DFT (r2SCAN) gives the Ni2Ge3O8 (100) surface (space group C2/m) (film 9.4 angstroms in thickness) a largest spin moment on one atom of 1.677 μB.
DFT (PBEsol) gives the point defect P(S) (next to 2 Ac, 3 Na and 1 Y) in YAcNa2S4 (space group P2/m) (1/16 substitution) (remark: doubtful: differences from other cells or methods may come from unequal k-meshes, smearings or other settings) a largest spin moment on one atom of 0.511 μB.
r2SCAN+rVV10 predicts that the point defect Pb(Sb) (7-fold site) in Ba5Sb4 (space group P21/c) (1/16 substitution) (remark: doubtful: differences from other cells or methods may come from unequal k-meshes, smearings or other settings) has a largest spin moment on one atom of 0.414 μB.
rVV10 predicts that a sheet of CrSeI (space group P21/m) (2 layers) has a largest spin moment on one atom of 2.968 μB.
hybrid DFT (HSE06) predicts that the MnMgSi (100) surface (space group P4/nmm) (film 5.7 angstroms in thickness) (remark: doubtful: the result may owe much to the strain of another method's geometry) has a largest spin moment on one atom of 3.711 μB.
DFT (LDA) predicts that a sheet of CdMn2Br6 (space group P-31m) (1 layer) has a largest spin moment on one atom of 4.327 μB.
HISS predicts that triiron aluminide (space group I4/mmm) has a largest spin moment on one atom of 3.012 μB. Measurements on Fe3Al (phase not stated) find an ordered moment of 2.18 μB (for Fe, Fe B site, ordered alloy).
DFT (PBEsol) gives RuLa2LiO6 (space group C2/m) (remark: not the ground state) a largest spin moment on one atom of 1.603 μB. When RuLa2LiO6 (P21/c) is measured, the ordered moment is 2.2 μB (powder, for Ru, neutron diffraction).
DFT (r2SCAN) predicts that the Zn2Ni3Mn (10-10) surface (space group P-3m1) (film 3.5 angstroms in thickness) (remark: doubtful: the result may have an error that comes from the set-up or the analysis) has a largest spin moment on one atom of 4.059 μB.
HSE12s gives a (10-11) thin film of MoTa6 (parent-cubic {653} orientation, thickness of about 8 Å, with replacement of the outermost tantalum by vanadium) a largest spin moment on one atom of 2.391 μB.
r2SCAN+rVV10 predicts that the MnBaP2Se8 (10-10) surface (space group P-3) (film 15.8 angstroms in thickness) has a largest spin moment on one atom of 3.500 μB.
r2SCAN+D3(BJ) gives the point defect V(F)[0] in IrFr3F6 (space group Fm-3m) (calculated in a cell of 30 atoms) (remark: doubtful: differences from other cells or methods may come from unequal k-meshes, smearings or other settings) a largest spin moment on one atom of 0.482 μB.
hybrid DFT (HSE06) gives the AlCu3Co (110) surface (space group I4mm) (film 7.5 angstroms in thickness) (remark: doubtful: the result may owe much to the strain of another method's geometry) a largest spin moment on one atom of 2.264 μB.
DFT (r2SCAN) predicts that La3Cr2N6 (space group I4/mmm) (remark: doubtful) has a largest spin moment on one atom of 1.335 μB.
hybrid DFT (HSE06) gives NiRb2Br5 (space group I4mm) a largest spin moment on one atom of 1.146 μB.
r2SCAN+rVV10 predicts that FeGe11N12O6 (space group P1) has a largest spin moment on one atom of 3.338 μB.
HISS predicts that the point defect Nb(Zr) in ZrTi2CrN4 (space group P4/mmm) (1/4 substitution) has a largest spin moment on one atom of 2.602 μB.
SOGGA gives a sheet of CuSO4 a largest spin moment on one atom of 0.581 μB.
DFT (r2SCAN) gives the point defect Cd(Ge) (site 2 of 3) in wollastonite-type calcium metagermanate (1/6 substitution) (remark: doubtful: two programs disagree under PBEsol) a largest spin moment on one atom of 0.830 μB.
DFT (LDA) gives NiSrBaF6 (space group P3m1) a largest spin moment on one atom of 1.640 μB.
r2SCAN+D3(BJ) gives a sheet of tolbachite (CuCl2) (space group C2/m) (3 layers) a largest spin moment on one atom of 0.551 μB.
DFT (r2SCAN) gives the (100) surface of Sr2FeReO6 (space group I4/m) (5.5 Å film) a largest spin moment on one atom of 3.205 μB.
PBEsol+SOC predicts that the point defect H(i)[0] in stillwellite-type strontium borophosphate (calculated in a cell of 24 atoms) (remark: doubtful: differences from other cells or methods may come from unequal k-meshes, smearings or other settings) has a largest spin moment on one atom of 0.338 μB.
r2SCAN+rVV10 gives the point defect Au(Sb)[0] in full-Heusler AuBa2Sb (calculated in a cell of 32 atoms) a largest spin moment on one atom of 0.236 μB.
HSE06+D3 predicts that CuAsF5 (space group C2/c) (remark: not the ground state) has a largest spin moment on one atom of 0.836 μB.
MS1 gives VMgO3 (space group Cmcm) a largest spin moment on one atom of 1.020 μB.
DFT (r2SCAN) predicts that VMo3Te8 (space group P-6m2) has a largest spin moment on one atom of 1.240 μB.
DFT (r2SCAN) predicts that H substituting for O (3-fold site) in M-YTaO4 (space group C2/c) (1 in 16) (remark: doubtful: differences from other cells or methods may come from unequal k-meshes, smearings or other settings) has a largest spin moment on one atom of 0.347 μB.
TPSS gives CrLi2Cl4 (space group C2/c) (remark: not the ground state) a largest spin moment on one atom of 3.687 μB.
DFT (PBEsol) predicts that VTa2O6 (space group P42/mnm) (remark: not the ground state; doubtful: the moment doesn't fit the electron count, so bands are partly filled on this k-mesh) has a largest spin moment on one atom of 2.186 μB.
DFT (r2SCAN) gives the iron cyanamide (11-20) surface (space group P63/mmc) (film 4.6 angstroms in thickness) (remark: not the ground state) a largest spin moment on one atom of 3.525 μB.
TASK gives the point defect V(Rb)[0] (next to 2 Br, 3 Cl and 1 H) in Rb4HCl2Br (space group P2/m) (calculated in a cell of 32 atoms) (remark: doubtful: differences from other cells or methods may come from unequal k-meshes, smearings or other settings) a largest spin moment on one atom of 0.137 μB.